## anti-ThCr2Si2-type Er2BiO2
PBEsol+SOC results
density of states N(E) averaged over approximately E_F ± 0.2 eV: 1.905 states/eV per atom
maximum local spin moment: 2.564 μ_B
largest orbital moment magnitude on any atom: 3.844 μ_B

## tetragonal silver gallium germanium sulfide [No. 82]
HSE06+BSE results
n_BSE(589 nm): 2.652

## SiC [P42/mnm], -1% uniaxial strain along [100]
Tersoff (force field) results
volume per atom: 10.4 Å³/atom
lab value: unstrained SiC (R3m): volume = 10.33 Å³/atom (diffraction)

## Hg2ZnTe3 [Imm2]
PBEsol results
volume per atom: 32.1 Å³/atom

## tetragonal ordered Mg0.5Hg0.5GeP2 [No. 82]
HSE06 results
highest Γ-point phonon frequency of the simulation cell: 393.7 cm⁻¹

## tetragonal K2CdCl2Br2 [No. 139]
PET-OMat-S+D3(BJ) (machine-learned potential) results
compression modulus: 22 GPa

## Rb2Be2Br5Cl [Cm]
DD-RSH-CAM results
theoretical band gap: 7.48 eV

## LaYAgZn [P4mm]
LDA results
remark: doubtful: it includes the strain energy of another functional's geometry
formation energy from the elements: -0.28 eV per atom

## orthorhombic Ge3TiO8 [No. 47]
PBEsol results
Debye temperature from elastic constants: 733.4 K

## tetragonal La2PtAu [No. 123]
HSE06 results
volume per atom: 25.7 Å³/atom

## Cs2AgBiCl6 double perovskite [Fm-3m]
SevenNet-0+D3(BJ) (machine-learned potential) results
lowest optical phonon frequency at Γ (imaginary shown as negative): -25.79 cm⁻¹

## YSbO4 [P21/c]
MACE-MPA-0 (machine-learned potential) results
volume per atom: 13.5 Å³/atom